{"compound": "GaS", "space_group": "R-3m", "system": "2D slab, 2 layers", "measured": "GaS (3-layer polytype, R-3m): band gap 2.55 eV (film, room-temperature photoluminescence)", "method": "PBE0+D3(BJ)-ATM", "computed minimum direct band gap [eV]": 3.750}
{"compound": "ordered Hg0.5Zn0.5Se(11-20) surface", "space_group": "P3m1", "system": "6.2 Å film", "method": "DFT-PBEsol", "computed minimum direct band gap [eV]": 1.495}
{"compound": "C-type Lu2Si2O7(110) surface", "system": "15.9 Å film", "measured": "bulk Lu2Si2O7 (C2/m): optical gap 7.15 eV (10 K, exciton peak in synchrotron VUV luminescence excitation)", "method": "HSE06@PBE", "computed minimum direct band gap [eV]": 5.897}
{"compound": "B1 PbS(001) surface", "system": "11.8 Å film", "measured": "bulk PbS (rocksalt, Fm-3m): smallest direct gap 0.41 eV (300 K, direct)", "method": "HSEsol", "computed minimum direct band gap [eV]": 1.696}
{"compound": "Hg2ZnTe3(010) surface", "space_group": "Imm2", "system": "20.6 Å film", "method": "DFT-HSE06", "computed minimum direct band gap [eV]": 1.024}
{"compound": "Si3H", "system": "sheet, with Cl for the outermost H", "method": "TPSS", "computed minimum direct band gap [eV]": 1.399}
{"compound": "β-Si3N4(0001) surface", "space_group": "P63/m", "system": "7.3 Å film", "measured": "bulk Si3N4 (c (cubic), Fd-3m): band gap 4.8 eV", "method": "HSE06@PBE", "computed minimum direct band gap [eV]": 3.299}
{"compound": "PAsO4", "space_group": "Pnma", "system": "2D slab, 2 layers", "method": "r²SCAN+D3(BJ)", "computed minimum direct band gap [eV]": 4.727}
{"compound": "SnGe", "space_group": "F-43m", "system": "(110) surface, 6.5 Å film, hydrogen-capped", "method": "DFT (LDA)", "computed minimum direct band gap [eV]": 1.107}
{"compound": "sinoite (Si2N2O)", "system": "(010) face, 11.1 Å film", "method": "PBE0@PBE", "computed minimum direct band gap [eV]": 5.405}
{"compound": "PbSnO2", "space_group": "P4mm", "system": "2D slab, 1 layer", "method": "DFT-r2SCAN", "computed minimum direct band gap [eV]": 3.054}
{"compound": "rutile GeO2(101) surface", "space_group": "P42/mnm", "system": "9.7 Å film", "measured": "bulk GeO2 (rutile, P42/mnm): band gap 4.68 eV", "method": "GLLB-SC", "computed minimum direct band gap [eV]": 3.667}